compound	space group	theory	bulk elastic modulus [GPa]	measured
Li2O2V	P-3m1, trigonal	DFT (r2SCAN)	123	-
B2Cr2V	Cmmm, orthorhombic	DFT (r2SCAN)	304	-
MoN2 (molybdenum dinitride)	P63/mmc, hexagonal	DFT (r2SCAN)	349	MoN2 (3-layer polytype, R3m): bulk modulus 77 GPa (powder, 300 K, synchrotron XRD in diamond-anvil cell)
InLuNi4	F-43m, cubic	DFT (r2SCAN)	157	-